DFT results

Formula & Symmetry & System & expt. & Functional & Theoretical band gap [eV] \\
\hline
ordered K0.5Na0.5I & R-3m & - & - & HSE06 & 4.87 \\
ordered GaP0.4As0.4Sb0.2 & R3m & (11-20) surface, film 6.1 angstroms in thickness & - & LDA & 0.34 \\
hcp Cd & P63/mmc & (0001) surface, 15.9 Å film & bulk Cd (P63/mmc): band gap 0 eV (a metal, no gap) & RPBE & 0.00 \\
TiVSi4 & P2/c & (0 0 1) surface, film 4.1 angstroms in thickness & - & PBE & 0.00 \\
MgHg2S2Se & P3m1 & - & - & HSE06@PBE & 0.97 \\
SiGe3 & P-4m2 & - & - & r2SCAN & 0.54 \\
NbN & I4_1md & - & NbN (phase not stated): band gap 0 eV (a metal, no gap) & BLYP & 0.27 \\
hexagonal La2O3 & - & (0001) surface, film 6.0 angstroms in thickness & bulk La2O3 (P-3m1): band gap 5.5 eV (optical edge) & PW91 & 3.86 \\
ordered Ge0.5Si0.5O2 & Cmmm & (1 0 0) surface, film 12.1 angstroms in thickness & - & HSE06@PBE & 4.80 \\
ordered PbZr0.5Ti0.5O3 & Pmm2 & - & - & PBE & 2.36 \\
ordered LiTa0.5Nb0.5O3 & C2 & - & - & HSE06@PBE & 5.74 \\
VNbO5 & C2/m & - & - & mBJ & 1.77 \\
ordered YAl2In0.5Ga0.5N4 & C2/m & - & - & HSE06@PBE & 1.90 \\
monoclinic GeP & C2/m & sheet, 2 layers & bulk GeP (C2/m): band gap 0.9 eV & r2SCAN+D3(BJ) & 1.30 \\
CsCl-type CsAu & Pm-3m & (1 1 0) surface, film 12.4 angstroms in thickness & bulk CsAu (Pm-3m): optical gap 2.5 eV (strong excitonic absorption threshold, weaker absorption at lower energies, optical absorption) & HSE06@PBE & 1.71 \\
Y2O3 & - & (0001) slab, ~10 Å thick, outermost Y replaced by Al & - & PBEsol & 4.05 \\
cubic ZrOS & - & (0 0 1) surface, film 11.4 angstroms in thickness & - & PBEsol & 1.92 \\
InGa5P3As3 & P31m & (10-10) surface, film 18.1 angstroms in thickness & - & HSE06@PBE & 1.59 \\
Al2Cu & Cmcm & - & Al2Cu (Al2Cu type, I4/mcm): band gap 0 eV (a metal, no gap) & r2SCAN+D3(BJ)-ATM & 0.00 \\
YTiGe & P4/nmm & (100) surface, 8.0 Å film & - & LDA & 0.00 \\
In2AlGaP3As & Pmm2 & - & - & LDA & 1.02 \\
LaYO3 & C2/m & (0 0 1) surface, film 5.7 angstroms in thickness & - & HSE06 & 4.53 \\
Na2TeO3 & P321 & - & - & HSE06@PBE & 4.22 \\
NiAuSn2 & P-3m1 & (11-20) surface, film 12.5 angstroms in thickness & - & r2SCAN & 0.00 \\